Simulation summary

Formula; Space group; System; Functional; Computed E_gap [eV]; experimental value
MgZn2O3; I-4m2; -2.25% biaxial strain in the (110) plane; PBEsol; 1.3; MgZn2O3 (alloy, P63mc): band gap = 3.99 eV (film, optical transmission)
AlB2N3; Imm2; -; PBEsol; 2.9; -
hexagonal zinc telluride; P63mc; shear strain of +1.2% between the [11-20] and [0001] directions; HSE06; 2.3; ZnTe (P63mc): band gap = 2.3 eV (nanostructure, micro-photoluminescence of single nanowires at room temperature)
orthorhombic InSbS3; Pnma; -; HSE06; 2.2; -
trigonal AgAlSe2 (silver aluminum selenide); P3m1; -0.75% strain applied along the [1-100] axis; PBE0; 2.5; unstrained AgAlSe2 (I-42d): band gap = 2.55 eV
hexagonal W2N3 (ditungsten trinitride); P63/mmc; -; HSE06+D3(BJ); 0.0; -
trigonal B6NP5; P3m1; -; sX-LDA; 1.4; -
monoclinic YTlS2; C2/m; -; PBE0@PBE; 2.8; -
Sc2NbVSi2; P-4m2; -; PBEsol; 0.0; -
tetragonal MgLi2SiTe4; I-42m; -1% strain applied along the [100] axis; r2SCAN+SOC; 1.6; -
monoclinic SnPb2SiO8; P2/m; -; HSE06; 1.6; -
tetragonal Al4CN2O; I-42m; P = 3 GPa; PBEsol+D3(BJ); 1.9; -